Computed values

Q: What does GGA-PBEsol give for InAl3As4 (space group P3m1)?
A: The theoretical band gap is 1.0 eV.

Task: estimate the HSE03 result for Sr2PdAgN (space group P4/mmm).
Answer: theoretical band gap 0.0 eV

Q: What does optPBE-vdW give for tetragonal Ti2CuGe (space group P4/mmm) (biaxial ε∥ = +1%, (001) plane)?
A: The lowest optical phonon at the zone centre (negative if imaginary) is 106.9 cm⁻¹.

Q: What does rev-vdW-DF2 give for tetragonal SrMgAg (space group P4/nmm)?
A: The volume is 28 Å³ per atom.

Q: What does WC give for cubic Cd3ZnO4 (space group P-43m) (biaxial ε∥ = -1%, (110) plane)?
A: The lowest optical phonon at the zone centre (negative if imaginary) is 63.84 cm⁻¹.

Task: estimate the MACE-MPA-0+D3(BJ) (machine-learned potential) result for AuAlS2 (space group P42/m).
Answer: shear modulus (Hill average) 11.45 GPa, Young's modulus (Hill average) 28.25 GPa, energy relative to the R-3m structure 119.2 meV/atom, Poisson's ratio (Hill average) 0.233, longitudinal speed of sound in a polycrystal 2.547 km/s and transverse speed of sound in a polycrystal 1.502 km/s

Q: What does GGA-PBEsol give for triclinic RbCdAsBr3Cl3 (space group P1) (remark: doubtful)?
A: The hole mass (harmonic mean over directions) is 4.118 m_e.

Q: What does r²SCAN give for tetragonal Mo4WRu3 (space group P4/mmm) (using the Ti4WRu3 cell parameters)?
A: The density of states within about 0.2 eV of the Fermi level is 1.582 states/eV per atom.

Q: What does GGA-PBEsol give for trigonal Nb3AlCN (space group P-3m1)?
A: The volume is 13 Å³ per atom.

Q: What does WC give for hexagonal ZrTiOSe (space group P-6m2) (remark: doubtful: it includes the strain energy of another functional's geometry)?
A: The energy of formation is -1.8 eV per atom.

Q: What does PET-OMat-S (machine-learned potential) give for Ta5Pt (space group Cmmm) (on the lattice of V5Pt)?
A: The lowest optical phonon at the zone centre (negative if imaginary) is 124.8 cm⁻¹.

Q: What does HSE give for rhombohedral Sb6GaP4As3 (space group R3m) (using the In6GaP4As3 cell parameters)?
A: The theoretical band gap is 0.0 eV.

Measurements on SrTiO3 (perovskite) find a band gap of 3.2 eV (indirect, approximate).
Q: What does r²SCAN+D3(BJ)-ATM give for SrTiO3 (space group R-3)?
A: The theoretical band gap is 4.1 eV.

Task: estimate the PBEsol+DMFT result for TaNbW6 (space group P4/mmm).
Answer: largest lasting moment of a d shell in the paramagnet 0.000 μB, largest instantaneous moment of a d shell 1.692 μB and mass enhancement of the quasiparticles 1.007

Task: estimate the GGA-PBEsol result for orthorhombic Y4Se3O4 (space group Amm2) (remark: doubtful).
Answer: mean electronic relative permittivity 12.00 and long-wavelength refractive index (mean over directions) 3.464

Task: estimate the GGA-PBEsol result for hexagonal ZrWGe (space group P-62m).
Answer: volume 17 Å³ per atom

Task: estimate the GGA-PBEsol result for rhombohedral Hg3ZnSTe3 (space group R3m).
Answer: elastic constant C44 10.70 GPa, Poisson's ratio (Hill average) 0.355, longitudinal speed of sound in a polycrystal 2.954 km/s, transverse speed of sound in a polycrystal 1.399 km/s and elastic Debye temperature 150.4 K

Task: estimate the GGA-PBEsol result for hexagonal Ta2Zr2MoP5 (space group P-6m2) (remark: without LO-TO splitting).
Answer: top optical phonon 408 cm⁻¹

Task: estimate the TASK result for Cs3RbAs4H4 (space group P1).
Answer: hole mass (harmonic mean over directions) 0.856 m_e

Task: estimate the DD-r²SCANH result for rhombohedral HgPbF6 (space group R-3) (using the HgSnF6 cell parameters).
Answer: theoretical band gap 5.0 eV

Task: estimate the MACE-MPA-0 (machine-learned potential) result for B2Se3 (space group Cmc21).
Answer: energy of formation 0.0 eV per atom

Task: estimate the r²SCAN-L result for orthorhombic Mo3Rh2Cu3 (space group Amm2) (remark: doubtful: it includes the strain energy of another functional's geometry).
Answer: energy of formation 0.2 eV per atom

Q: What does LDA give for monoclinic BaSr3Ge2Se8 (space group Pm)?
A: The mean electron mass is 0.28 electron masses.

Task: estimate the r²SCAN result for ScHfZn4 (space group P4/mmm).
Answer: energy of formation -0.2 eV per atom

When GaAsO4 (P3121) is measured, the volume is 13.61 Å³/atom (173 K, diffraction).
Q: What does r²SCAN give for tetragonal gallium arsenate (space group I-4)?
A: The volume is 16 Å³ per atom.

Task: estimate the optPBE-vdW result for Ta2NbWRu2 (space group Cmmm).
Answer: energy of formation -0.3 eV per atom

Task: estimate the PET-OMat-S (machine-learned potential) result for tetragonal Pt3RhCu2Al6 (space group I4mm) (biaxial ε∥ = -1%, (001) plane).
Answer: volume 14 Å³ per atom

When BaF2 (Fm-3m) is measured, the volume is 19.86 Å³/atom (diffraction).
Task: estimate the PET-OMAD-S (machine-learned potential) result for cubic barium fluoride (space group Fm-3m) (CaF2-type starting structure).
Answer: volume 19 Å³ per atom

Q: What does PET-OMat-S (machine-learned potential) give for trigonal PtPdTe4 (space group P-3m1)?
A: The energy of formation is -0.4 eV per atom.

When FeGe (P213) is measured, the volume is 12.89 Å³/atom (diffraction).
Q: What does MACE-MPA-0 (machine-learned potential) give for B35 iron germanide?
A: The volume is 14 Å³ per atom.

Task: estimate the r²SCAN result for trigonal In2GaN2As (space group P3m1).
Answer: lowest optical phonon at the zone centre (negative if imaginary) 26.23 cm⁻¹

Task: estimate the r²SCAN result for cubic CaMgAgGa (space group F-43m).
Answer: lattice constant a 6.972 Å, density 4.743 g/cm³ and mean distance to the nearest neighbour 3.019 Å